DFT results

r2SCAN+SOC gives ZrAg₂In in Fm3̄m a density of states N(E) averaged over approximately EF ± 0.4 eV of 0.373 states/eV per atom.
PBEsol gives ordered Hf₃Te₀.₂₅S₀.₇₅ in P1 an E_f of -0.7 eV/atom.
AM05 predicts that the neutral V_Ir defect in IrRhCuSi in F4̄3m (calculated in a cell of 32 atoms) has a density of states N(E) averaged over approximately EF ± 0.4 eV of 0.458 states/eV per atom.
PET-MAD-S 1.6 (machine-learned potential) predicts that ordered AlP₀.₅As₀.₅ in I4̄2d has an elastic modulus C44 of 56.94 GPa, a max. Γ phonon freq. (computed cell) of 417.5 1/cm, a Hill-averaged Poisson ratio of 0.249, an empirical-model Hv of 6.593 GPa, a speed of sound (longitudinal, polycrystalline) of 6.538 km/s and a transverse sound velocity vt of the polycrystalline aggregate of 3.778 km/s.
r²SCAN predicts that the (112̄0) face of RhCo₂Al₄ in R3̄m (10.2 Å thick layer) has an average distance from each atom to its closest neighbor of 2.417 angstrom, a distance between the top and bottom atomic planes of the slab of 8.205 angstrom and a minimum interatomic distance of 2.366 angstrom.
r²SCAN predicts that the (112̄0) face of ordered In₀.₈Ga₀.₂As in R3m (8.5 Å thick layer) has an average distance from each atom to its closest neighbor of 2.570 angstrom, a distance between the top and bottom atomic planes of the slab of 7.085 angstrom and a minimum interatomic distance of 2.426 angstrom.
v2-sregTM gives the (100) face of CaPtPdGa₂ in P4/nmm (8.2 Å thick layer) a work function of 3.8 eV.
PBEsol gives the C_N defect in antiperovskite Co₃CuN (1 out of 8) a density of states N(E) averaged over approximately EF ± 0.4 eV of 1.112 states/eV per atom, a spin polarization around the Fermi energy of -51.12 %, a total spin magnetic moment of the cell of 30.34 μ_B and a max. atomic spin moment ms of 1.282 μ_B.
HISS predicts that the (010) face of K₂Cd₃SnP₄ in Cm (8.6 Å thick layer) has an ionization potential of 4.7 eV.
HSE06 gives the Zn_Ga defect in Pd₅GaP in P4/mmm (1 out of 4) a density of states N(E) averaged over approximately EF ± 0.4 eV of 0.139 states/eV per atom.
LDA predicts that the (001) surface of FeAl5 in Pmma (13.9 Å film) has a density of states N(E) averaged over approximately EF ± 0.2 eV of 0.548 states/eV per atom.
r2SCAN+rVV10 gives the neutral Gaᵢ defect in Mg₁₄GaSn in P4/mmm (calculated in a cell of 32 atoms) a density of states N(E) averaged over approximately EF ± 0.4 eV of 0.363 states/eV per atom.
SevenNet-0 (machine-learned potential) gives MgHfNiCu in F4̄3m (remark: without LO-TO splitting) a highest-frequency Γ mode without LO–TO splitting of 261 1/cm.
HSE06 predicts that Co substituting for Ti in A15 Ti3Ir in Pm-3n (1 in 24) has a density of states N(E) averaged over approximately EF ± 0.4 eV of 0.763 states/eV per atom.
LDA gives alpha-Ga₂O₃ in R3̄c an average volume per atom of 10 Å3/atom. Experimentally, Ga2O3 (C2/m) has a volume of 10.44 Å³/atom (273 K, diffraction).
HISS predicts that the (112̄0) face of KNaTeBr₆ in P312 (3.7 Å thick layer) (remark: doubtful: it includes the strain energy of another functional's geometry) has a surface formation energy of 0.3 J m⁻².